YSb, (001) film, about 12 Å thick / PBEsol / lattice parameter a: 4.326 angstrom / mean distance to the closest neighbouring atom: 3.022 angstrom / distance between the outermost atomic planes: 9.437 angstrom
cubic Na4HF3 in Pm-3m / r²SCAN+D3(BJ) / incompressibility: 48 GPa
1T-platinum diselenide, Cl on the Se site (Cl_Se), -1.5% biaxial strain in the (0001) plane, 1/18 doping / PBE+D3(BJ) / D(E) averaged from about 0.4 eV below to about 0.4 eV above E_F: 0.301 states/eV per atom
corundum-type indium(III) oxide / HSE06@PBE / calculated VBM–CBM gap: 2.7 eV; vs measured: optical gap = 3.7 eV (corundum (α))
Co2Pd in Immm, (001) surface, 7.9 Å film / MEAM (force field) / specific surface energy: 2.1 J m-2
monoclinic ordered Ga0.75Al0.25As in Cm, (010) facet, 10.2 Å thick / PBE+D3(BJ) / VBM depth below vacuum: 4.9 eV
PdAu in P-6m2, (11-20) surface, 4.2 Å film / PBEsol / D(E) averaged from about 0.2 eV below to about 0.2 eV above E_F: 1.194 states/eV per atom
orthorhombic NiCoB2 in Pmn2_1 / PET-OMat-S (machine-learned potential) / volume: 8 Å³/atom
chalcopyrite silver indium selenide, (110) facet, 4.3 Å thick / HSEsol / conduction band minimum below the vacuum level: 3.8 eV
trigonal Sn2CuAu in P-3m1, (10-10) facet, 14.9 Å thick / WC (remark: doubtful: it includes the strain energy of another functional's geometry) / specific surface energy: 0.8 J m-2
delafossite copper gallium oxide in R-3m, (11-20) facet, 5.9 Å thick / optB88-vdW / calculated VBM–CBM gap: 0.6 eV; vs measured: bulk CuGaO2 (R-3m): band gap = 2.55 eV (powder, optical absorption)
monoclinic SnTiSSe3 in Pm, two-dimensional (2D) nanosheet, layer count 1 / PBE+D3(BJ) / WF: 5.7 eV
θ-aluminum oxide in C2/m, (100) facet, 17.4 Å thick / PBE / specific surface energy: 0.6 J m-2; vs measured: Al2O3 (phase not stated): mean surface energy = 0.905 J/m² (polycrystal)
Ni2Si in Pnma / PBEsol / lattice parameter a: 4.905 angstrom / b: 3.708 angstrom / unit-cell parameter c: 7.005 angstrom / ρ_calc: 7.585 g/cm^3 / mean distance to the closest neighbouring atom: 2.302 angstrom / shortest interatomic distance: 2.293 angstrom; vs measured: a = 5.007 Å (powder XRD at room temperature, on the paper's own axes), density = 7.4 g/cm³ (300 K)
WSSe, neutral Se-on-S antisite in a sheet, under -1% of biaxial strain in its plane, 36-atom cell, from the pure elements / PBE / formation energy E_f: 0.4 eV
3R-MoSSe, two-dimensional (2D) nanosheet, 2-layer / HSE06@PBE (remark: doubtful) / conduction band minimum below the vacuum level: 3.2 eV